Task: estimate the PET-OMAD-S (machine-learned potential) result for Ba4Co4SiGe3 (space group I4mm) (-0.5% biaxial strain in the (001) plane).
Answer: volume per atom 26.1 Å^3/atom

Task: estimate the HSE03+SOC result for PtO2F (space group #20) (remark: doubtful: it relaxed to a cell whose proportions differ from the given one's by over 8%).
Answer: theoretical E_gap 0.00 eV

Experimentally, CH4N2O (P-421m) at ambient pressure has an optical gap of 6.18 eV (optical data).
Task: estimate the LDA result for urea (CH4N2O) (at 2 GPa).
Answer: theoretical E_gap 4.97 eV

Task: estimate the PBEsol result for MgNbRh2 (space group #225).
Answer: density of electronic states g(E) within roughly 0.2 eV on either side of the Fermi level 0.805 states/eV per atom, mean magnitude of the group velocity on the Fermi surface 2.781 10⁵ m/s, C11 182.1 GPa, C12 199.0 GPa and C44 82.26 GPa

Experimentally, HgSe (zinc blende, F-43m) has a hole mass of 0.78 m_e (single value).
Task: estimate the optB88-vdW result for cinnabar-type mercury selenide.
Answer: harmonic mean of the directional hole effective masses 2.786 m0

Q: What does HSE06 give for Hf3Zr3PtSb2 (space group P-62m) (-1% biaxial strain in the (0001) plane)?
A: The volume per atom is 21.2 Å^3/atom.

Q: What does LDA give for PbSn2ZnTe4 (space group #99)?
A: The theoretical E_gap is 0.00 eV.

Task: estimate the bond-order (force field) result for CdZnTe2 (space group Pna21) (-3.6% uniaxial strain along [001]).
Answer: energy difference ΔE with respect to the unstrained lattice 8.511 meV atom⁻¹ and tension-positive uniaxial stress -2.440 GPa

Task: estimate the r2SCAN+D3(BJ) result for InSiTe3 (space group P-31m) (-0.5% biaxial strain in the (0001) plane).
Answer: volume per atom 31.1 Å^3/atom

Q: What does r²SCAN give for RhCo3Ag3Cu (space group #115) (-1.5% biaxial strain in the (110) plane)?
A: The density of electronic states g(E) within roughly 0.2 eV on either side of the Fermi level is 0.773 states/eV per atom, the degree of spin polarisation around E_F is -66.86 % and the maximum spin magnetic moment on a single atom is 2.058 Bohr magnetons.

Task: estimate the evGW0@r2SCAN result for ZrPtS4 (space group #10) (-1% uniaxial strain along [001]).
Answer: theoretical E_gap 1.67 eV

Task: estimate the PET-OMAD-S (machine-learned potential) result for NbRh2Al5 (space group #8).
Answer: volume per atom 14.8 Å^3/atom

Q: What does MACE-MPA-0 (machine-learned potential) give for La2Bi4O9 (space group C2)?
A: The volume per atom is 17.4 Å^3/atom.

Task: estimate the PBEsol result for CaSnS2 (space group P4/mmm).
Answer: Voigt–Reuss–Hill shear modulus 33.15 GPa, E_VRH 84.39 GPa, ΔE (vs. P21/m phase) -21.58 meV atom⁻¹, Poisson's ratio (Voigt–Reuss–Hill average) 0.273, polycrystalline longitudinal sound velocity 5.149 km/s and polycrystalline transverse sound velocity 2.879 km/s

Task: estimate the HSE06 result for In2Te (space group #63) (at 4 GPa).
Answer: theoretical E_gap 0.00 eV

Q: What does r²SCAN give for CdGePSb (space group Pc) (P1 order with 50% unlike pairs) (remark: doubtful: the gap is so narrow that the bands may be crossed or inverted)?
A: The theoretical E_gap is 0.03 eV.

Q: What does PBEsol give for Hf5Al2C3 (space group #166)?
A: The volume per atom is 15.5 Å^3/atom.

As measured, unstrained Rb2SiF6 (Fm-3m) has a highest zone-centre phonon of 732 cm⁻¹ (powder, infrared absorption in Nujol mull).
Task: estimate the PBEsol result for rubidium fluorosilicate (Rb2SiF6) (space group #225) (on the lattice of Cs2SiF6) (remark: without LO-TO splitting).
Answer: maximum zone-center phonon frequency (no LO-TO splitting) 707 cm^-1

Task: estimate the HSE06+D3(BJ) result for C5H10N2O6 (space group #4) (at 4 GPa) (remark: doubtful: the cell isn't fully relaxed).
Answer: theoretical E_gap 6.54 eV

Q: What does PBEsol give for In2BiAs (space group #115)?
A: The C44 is 21.47 GPa, the Poisson's ratio (Voigt–Reuss–Hill average) is 0.325, the polycrystalline longitudinal sound velocity is 3.217 km/s, the polycrystalline transverse sound velocity is 1.639 km/s and the θ_D from the mean sound velocity is 170.7 K.

Task: estimate the PBEsol result for Cs2SiH6 (space group Fm-3m).
Answer: theoretical direct gap E_g,dir 2.777 eV

Task: estimate the SG4 result for Au4AgIn (space group Cmmm).
Answer: density of electronic states g(E) within roughly 0.2 eV on either side of the Fermi level 0.281 states/eV per atom

Task: estimate the PET-OMat-S (machine-learned potential) result for LaTiCu2Ni2 (space group #164) (remark: without LO-TO splitting).
Answer: maximum zone-center phonon frequency (no LO-TO splitting) 242 cm^-1

Q: What does r²SCAN give for SrCuSBr (space group #129)?
A: The formation energy from the elements is -1.38 eV atom⁻¹.